Crystal	Symmetry	Case	Functional	Remark	Result	expt.
potassium silver cobalt chloride K2AgCoCl6	P-3m1, #164	-	r2SCAN meta-GGA	-	second-order elastic constant C33 35.79 GPa; second-order elastic constant C44 2.00 GPa; ν_VRH 0.318	-
Sc4CoPd2Zn intermetallic	R-3m, #166	-	HSE06 hybrid DFT	-	second-order elastic constant C33 158.3 GPa; second-order elastic constant C44 54.88 GPa; ν_VRH 0.301; speed of sound (longitudinal, polycrystalline) 5.280 km/s; polycrystalline transverse sound velocity 2.817 km/s; Debye temperature (elastic) 361.0 K	-
barium magnesium gold silicide BaMgAuSi2	I-4m2, #119	-	DFT (PBEsol)	-	second-order elastic constant C33 131.0 GPa; second-order elastic constant C44 62.02 GPa; ν_VRH 0.222; speed of sound (longitudinal, polycrystalline) 4.605 km/s; polycrystalline transverse sound velocity 2.753 km/s; Debye temperature (elastic) 326.5 K	-
ordered In0.5Al0.5P0.5As0.5	P3m1, #156	-	DFT (PBEsol)	-	second-order elastic constant C33 140.0 GPa; second-order elastic constant C44 27.47 GPa; ν_VRH 0.289; empirically estimated Vickers hardness 5.074 GPa; speed of sound (longitudinal, polycrystalline) 5.147 km/s; polycrystalline transverse sound velocity 2.804 km/s	-
Ca2In	P-62m	on the lattice of Sr2In	HSE06 hybrid DFT	-	second-order elastic constant C33 15.72 GPa; second-order elastic constant C44 14.52 GPa; ν_VRH 0.136; speed of sound (longitudinal, polycrystalline) 3.128 km/s; polycrystalline transverse sound velocity 2.031 km/s; Debye temperature (elastic) 192.6 K	-
zirconium germanide Zr5Ge	P-62m, #189	-	DFT (PBEsol)	-	second-order elastic constant C33 170.8 GPa; second-order elastic constant C44 48.91 GPa; ν_VRH 0.334; speed of sound (longitudinal, polycrystalline) 4.785 km/s; polycrystalline transverse sound velocity 2.387 km/s; Debye temperature (elastic) 289.4 K	-
zirconium hafnium nitride ZrHf2N	P4/nmm, #129	-	DFT (PBEsol)	-	second-order elastic constant C33 202.2 GPa; second-order elastic constant C44 87.07 GPa; ν_VRH 0.265; speed of sound (longitudinal, polycrystalline) 4.768 km/s; polycrystalline transverse sound velocity 2.697 km/s; Debye temperature (elastic) 348.0 K	-
SrTa2O6	P4/mmm	-	DFT (PBEsol)	-	second-order elastic constant C33 440.4 GPa; second-order elastic constant C44 56.22 GPa; ν_VRH 0.300; speed of sound (longitudinal, polycrystalline) 6.825 km/s; polycrystalline transverse sound velocity 3.645 km/s; Debye temperature (elastic) 506.8 K	-
O1-NiO2	P-3m1, #164	-	DFT-LDA	-	second-order elastic constant C33 70.33 GPa; second-order elastic constant C44 20.44 GPa; ν_VRH 0.265	-
nickel aluminum boride NiAl2B2	P4/mbm, #127	-	HSE06 hybrid DFT	doubtful	second-order elastic constant C33 382.9 GPa	-
LaCo2Ga2 intermetallic	P4/nmm, #129	-	DFT (PBEsol)	-	second-order elastic constant C33 165.3 GPa; second-order elastic constant C44 34.98 GPa; ν_VRH 0.359; speed of sound (longitudinal, polycrystalline) 4.586 km/s; polycrystalline transverse sound velocity 2.149 km/s; Debye temperature (elastic) 282.4 K	-
BaSrPBr	R3m	-	N12	-	second-order elastic constant C33 44.15 GPa; second-order elastic constant C44 16.18 GPa; ν_VRH 0.259; speed of sound (longitudinal, polycrystalline) 3.561 km/s; polycrystalline transverse sound velocity 2.032 km/s; Debye temperature (elastic) 208.4 K	-
magnesium cadmium tin telluride MgCd2Sn2Te5	R-3m, #166	-	DFT (PBEsol)	-	second-order elastic constant C33 74.78 GPa; second-order elastic constant C44 28.38 GPa; ν_VRH 0.301; speed of sound (longitudinal, polycrystalline) 3.534 km/s; polycrystalline transverse sound velocity 1.885 km/s; Debye temperature (elastic) 205.5 K	-
Co2AlGa2 intermetallic	P-3m1, #164	in the unit cell of Co2AlSi2	HSE06 hybrid DFT	-	second-order elastic constant C33 590.4 GPa; second-order elastic constant C44 68.97 GPa; ν_VRH 0.329; speed of sound (longitudinal, polycrystalline) 6.876 km/s; polycrystalline transverse sound velocity 3.475 km/s; Debye temperature (elastic) 508.6 K	-
rubidium lithium magnesium selenide RbLiMgSe2	I-4m2, #119	-	DFT (PBEsol)	-	second-order elastic constant C33 37.64 GPa; second-order elastic constant C44 8.37 GPa; ν_VRH 0.260; speed of sound (longitudinal, polycrystalline) 3.444 km/s; polycrystalline transverse sound velocity 1.962 km/s; Debye temperature (elastic) 220.3 K	-
BaCaSbBr	R-3m, #166	-	DFT (PBEsol)	-	second-order elastic constant C33 38.82 GPa; second-order elastic constant C44 19.20 GPa; ν_VRH 0.307; speed of sound (longitudinal, polycrystalline) 3.388 km/s; polycrystalline transverse sound velocity 1.787 km/s; Debye temperature (elastic) 178.3 K	-
lanthanum platinum germanide LaPt3Ge	P4mm, #99	-	HSE06 hybrid DFT	-	second-order elastic constant C33 214.0 GPa; second-order elastic constant C44 58.87 GPa; ν_VRH 0.317; speed of sound (longitudinal, polycrystalline) 3.942 km/s; polycrystalline transverse sound velocity 2.039 km/s; Debye temperature (elastic) 253.6 K	-
ordered AuAl0.5Ga0.5O2	R-3m, #166	-	DFT (PBEsol)	-	second-order elastic constant C33 480.8 GPa; second-order elastic constant C44 31.68 GPa; ν_VRH 0.339; speed of sound (longitudinal, polycrystalline) 5.213 km/s; polycrystalline transverse sound velocity 2.575 km/s; Debye temperature (elastic) 381.2 K	-
lanthanum scandium oxide LaScO	P4/nmm, #129	in the unit cell of LaAlO	DFT (PBEsol)	-	second-order elastic constant C33 119.2 GPa; second-order elastic constant C44 12.88 GPa; ν_VRH 0.377; speed of sound (longitudinal, polycrystalline) 4.482 km/s; polycrystalline transverse sound velocity 1.993 km/s; Debye temperature (elastic) 239.5 K	-
indium hafnium carbide In2HfC	P63/mmc, #194	-	DFT (PBEsol)	-	second-order elastic constant C33 188.0 GPa; second-order elastic constant C44 32.70 GPa; ν_VRH 0.345; speed of sound (longitudinal, polycrystalline) 3.965 km/s; polycrystalline transverse sound velocity 1.931 km/s; Debye temperature (elastic) 246.4 K	-
barium platinum copper antimonide Ba2PtCuSb2	P-6m2, #187	-	r2SCAN meta-GGA	-	second-order elastic constant C33 77.71 GPa; second-order elastic constant C44 26.82 GPa; ν_VRH 0.283; speed of sound (longitudinal, polycrystalline) 3.605 km/s; polycrystalline transverse sound velocity 1.982 km/s; Debye temperature (elastic) 212.5 K	-
TaIr2Al5	I4/mmm	-	r2SCAN meta-GGA	-	second-order elastic constant C33 267.2 GPa; second-order elastic constant C44 110.6 GPa; ν_VRH 0.239; speed of sound (longitudinal, polycrystalline) 5.734 km/s; polycrystalline transverse sound velocity 3.359 km/s; Debye temperature (elastic) 451.4 K	-
trigonal Se	-	-	r2SCAN+D3(BJ)	-	second-order elastic constant C33 89.46 GPa; second-order elastic constant C44 21.81 GPa; ν_VRH 0.262	C33 83.6 GPa (single crystal), C44 14.9 GPa (hexagonal, single crystal, 300 K), Poisson's ratio 0.27
Sc4ZrHg	P4/mmm	-	DFT (PBEsol)	-	second-order elastic constant C33 94.95 GPa; second-order elastic constant C44 54.39 GPa; ν_VRH 0.289; speed of sound (longitudinal, polycrystalline) 4.420 km/s; polycrystalline transverse sound velocity 2.407 km/s; Debye temperature (elastic) 283.3 K	-